First-principles data

Mg7ZnO8 (magnesium zinc oxide) (#10), (010)-plane biaxial strain: +3% by MACE-MPA-0+D3(BJ) (machine-learned potential) → volume per atom 10 Å3/atom
K4SnS4 (potassium tin sulfide) (#215) by DFT-PBEsol → volume per atom 30 Å3/atom
ZnMgSiO4 (#74), +1.2% axial strain in the [010] direction by DFT-PBEsol → volume per atom 10 Å3/atom
Ge3Si5 (#38), (100)-plane biaxial strain: -2% by GFN1-xTB (tight binding) → volume per atom 22 Å3/atom
MoV4CAs4 (#156) by PET-OMat-S (machine-learned potential) → volume per atom 14 Å3/atom
SnGeO3 (#12), (001)-plane biaxial strain: -0.75% by vdW-DF-cx → volume per atom 13 Å3/atom
CoNi3Si4 (cobalt nickel silicide) (#146) by DFT-PBEsol → volume per atom 11 Å3/atom
SrKCO3F (#187) by PET-MAD-S 1.6 (machine-learned potential) → volume per atom 16 Å3/atom; vs measured: volume 16.07 Å³/atom (293 K, diffraction)
Zr3Ta2Nb2N7 (zirconium tantalum niobium nitride) (#160) by PET-OMAD-S (machine-learned potential) → volume per atom 11 Å3/atom
PdNiSi2 (palladium nickel silicide) (#31), (100)-plane biaxial strain: +1% by SevenNet-l3i5 (machine-learned potential) → volume per atom 14 Å3/atom
Sc2GaAlO6 (scandium gallium aluminum oxide) (#146) by SevenNet-0+D3(BJ) (machine-learned potential) → volume per atom 10 Å3/atom
InAlN2 (P-6m2) by PET-MAD-S 1.6 (machine-learned potential) → volume per atom 13 Å3/atom
GaAlAs2 (gallium aluminum arsenide) (#156), at p = 2 GPa by GFN1-xTB (tight binding) → volume per atom 22 Å3/atom
Ni2GeSi (#11), (001)-plane biaxial strain: -1% by DFT-PBEsol → volume per atom 12 Å3/atom
GaIn3PAs3 (#160) by PET-OMat-S (machine-learned potential) → volume per atom 27 Å3/atom
Cu5S3Se2 (#160) by MACE-MPA-0 (machine-learned potential) → volume per atom 19 Å3/atom